Task: estimate the GW (G0W0 from PBEsol) result for orthorhombic GeS (#62).
Answer: computed direct band gap 1.525 eV
Experimentally, GeS (Pnma) has a smallest direct gap of 1.6 eV (single crystal, room-temperature absorption).

Q: What does SCAN give for SnGe$_{3}$O$_{8}$ (#12) (remark: doubtful: it includes the strain energy of another functional's geometry)?
A: The E$_{f}$ is -1.83 eV atom⁻¹.

Q: What does PBE give for B$_{4}$NP$_{3}$ (#25) (remark: without LO-TO splitting)?
A: The top zone-centre optical mode is 889 1/cm.

Task: estimate the PBEsol result for Pt$_{5}$PdGe$_{2}$Si (#38) (+0.8% biaxial strain parallel to (001)).
Answer: largest Pd–ligand distance in the first coordination shell 2.896 angstrom and perpendicular strain ε$_{⊥}$ along the (001) normal -1.071 %

Q: What does revPBE give for PbGeCSi (#160) (16 GPa)?
A: The volume per atom is 16.4 Å³/atom.

Task: estimate the LDA result for GaInNSb (#160).
Answer: volume per atom 19.3 Å³/atom

Task: estimate the PET-OMat-S (machine-learned potential) result for LiRh$_{4}$Au$_{2}$Cd (#47).
Answer: modulus of rigidity (Hill average) 48.49 GPa and Hill Young's modulus E$_{H}$ 130.0 GPa

Task: estimate the r2SCAN+rVV10 result for Zr$_{2}$TaNb$_{2}$N$_{5}$ (#160) (remark: doubtful: it includes the strain energy of another functional's geometry).
Answer: E$_{f}$ -1.54 eV atom⁻¹

Task: estimate the PET-OMat-S (machine-learned potential) result for Ti2IrNiSi2 (P21/m) (+1.5% uniaxial strain along [001]).
Answer: E$_{strain}$ 2.014 meV atom⁻¹ and axial stress under uniaxial loading (tensile positive) 3.151 GPa

Task: estimate the rev-vdW-DF2 result for Cs3RbLi2In2F12 (R3m) (remark: doubtful: it includes the strain energy of another functional's geometry).
Answer: E$_{f}$ -2.82 eV atom⁻¹

Q: What does PBEsol give for Cd2STe (P3m1) (-0.5% uniaxial strain along [11-20])?
A: The computed E$_{g}$ is 0.00 eV.

Task: estimate the PBE result for PdCoNi$_{2}$ (#216).
Answer: density of states within about 0.2 eV of the Fermi energy 1.254 states/eV per atom, average band velocity magnitude at E$_{F}$ 2.319 10⁵ m/s, near-E$_{F}$ spin polarization -75.68 % and largest atomic spin magnetic moment 2.004 Bohr magnetons